Simulation summary

HfZrCuAl (space group No. 216) | PET-OMat-S (machine-learned potential) | volume per atom: 18.4 Å³/atom
ReSSe (space group No. 156) | PBE+D3(BJ) | volume per atom: 17.8 Å³/atom
cubic SrTiO3 (space group No. 221) | LAK | volume per atom: 12.3 Å³/atom; vs measured: volume 11.85 Å³/atom (diffraction)
Sn2NF4Cl (space group No. 47) | PET-MAD-S 1.6 (machine-learned potential) | volume per atom: 20.0 Å³/atom
body-centered cubic W, -1% biaxial strain in the (001) plane | PBEsol | volume per atom: 15.5 Å³/atom; vs measured: unstrained W (Im-3m): volume 15.85 Å³/atom (diffraction)
Hf3TiAlSi3 (space group Pm) | LDA | volume per atom: 16.3 Å³/atom
PbZrO2Se (space group No. 123) | SCAN | volume per atom: 18.9 Å³/atom
Ag (space group No. 139) | PBE | volume per atom: 18.0 Å³/atom; vs measured: Ag (Fm-3m): volume 17.05 Å³/atom (293 K, diffraction)